melilite-type Be2Nd2SiO7: theory against experiment

Net moment: measured: 0.2033 μB (saturation moment per atom, 2 K, field-saturated magnetisation at 12 T) | calculated: PBEsol+U 0.5 μB/atom; PBEsol+U+SOC 0.49 μB/atom; DFT-PBEsol 0.5 μB/atom; DFT-r2SCAN 0.5 μB/atom; HISS 0.5 μB/atom; DFT-HSE06 0.5 μB/atom; HLE17 0.5 μB/atom
Lattice constant a: measured: 7.461 Å (295 K, powder X-ray diffraction) | calculated: DFT-PBEsol 7.421 Å
Lattice constant c: measured: 4.862 Å (295 K, powder X-ray diffraction); 4.864 Å (diffraction) | calculated: DFT-PBEsol 4.834 Å
Volume: measured: 11.31 Å³/atom (diffraction) | calculated: r²SCAN+rVV10 11.24 Å³/atom; DFT-r2SCAN 11.33 Å³/atom; MACE-MPA-0+D3(BJ) (machine-learned potential) 11.32 Å³/atom; DFT-PBEsol 11.09 Å³/atom